Compound & Space group & System & Functional & Remark & Cell volume per atom [Å^3/atom] & measured \\
\hline
KRhF$_{6}$ & R-3 & - & r²SCAN & - & 14.1 & - \\
bcc plutonium & - & - & OFR2 & not the ground state & 25.2 & Pu (P21/m): volume = 20.04 Å³/atom (diffraction) \\
LaTaO4 & I41/amd & - & r²SCAN & - & 16.6 & LaTaO4 (Cmc21): volume = 13.63 Å³/atom (diffraction) \\
TiV$_{3}$Si$_{2}$C$_{6}$ & P3m1 & - & BEEF-vdW & - & 11.5 & - \\
ordered In$_{0.2}$Ga$_{0.8}$N & Cm & - & r²SCAN & - & 12.2 & - \\
ordered Sn$_{0.6}$Si$_{0.4}$ & R-3m & +2% biaxial strain in the (0001) plane & GGA-PBEsol & - & 29.3 & - \\
TaV$_{2}$Ge$_{2}$ & P4/mbm & -1% uniaxial strain along [100] & r²SCAN & - & 14.8 & - \\
CoAg$_{2}$Cu$_{2}$ & I4/mmm & +1% biaxial strain in the (001) plane & LDA & - & 12.8 & - \\
trigonal O8 P2 Sr1 Ti1 & P$\bar{3}$m1 & - & BEEF-vdW & - & 13.7 & O8 P2 Sr1 Ti1 (C2/c): volume = 12.90 Å³/atom (293 K, diffraction) \\
scheelite-type yttrium orthovanadate & - & -1.5% uniaxial strain along [001] & SevenNet-0 (machine-learned potential) & - & 12.2 & unstrained YVO4 (I41/amd): volume = 13.28 Å³/atom (diffraction) \\
Sn3Ge7Si2 & Cm & - & r²SCAN & - & 25.1 & - \\
Pb$_{3}$TaZr$_{2}$O$_{9}$ & P-3m1 & - & MACE-MPA-0 (machine-learned potential) & - & 14.5 & - \\
CaMgCu$_{2}$Al$_{2}$ & P-3m1 & - & GGA-PBEsol & - & 18.4 & - \\
Mn$_{4}$Ir$_{3}$PtSn$_{4}$ & P-43m & spins parallel & GGA-PBEsol & - & 18.7 & - \\
MnP-type vanadium monosulfide & - & - & r²SCAN & - & 13.5 & volume = 14.11 Å³/atom (diffraction) \\
Tl$_{2}$Sc$_{2}$As$_{2}$O & I4/mmm & - & r²SCAN+rVV10 & - & 22.5 & - \\
Hf3NbC3N & Amm2 & - & r²SCAN & - & 11.9 & - \\
PuRh$_{2}$Si$_{2}$ & I4/mmm & +1% biaxial strain in the (100) plane & r²SCAN & not the ground state & 16.7 & - \\
B$_{4}$N$_{3}$Sb & Amm2 & - & GGA-PBEsol & - & 10.7 & - \\
FeAg$_{2}$Al$_{3}$Ga$_{3}$ & P-62m & - & MACE-MPA-0 (machine-learned potential) & - & 15.7 & - \\
TaPt$_{6}$Sb & P4/mmm & - & HSE06 & - & 16.1 & - \\
Zr$_{2}$PtCo$_{3}$Si$_{4}$ & P-4m2 & - & PET-OMat-S (machine-learned potential) & - & 14.2 & - \\
BaMg2Au3 & P4/mmm & - & HSE06 & - & 21.9 & - \\
Ba$_{2}$DyBiO$_{6}$ & Fm-3m & at 4 GPa & PET-OMat-S (machine-learned potential) & - & 16.0 & Ba2DyBiO6 (Fm-3m) at ambient pressure: volume = 15.81 Å³/atom (diffraction) \\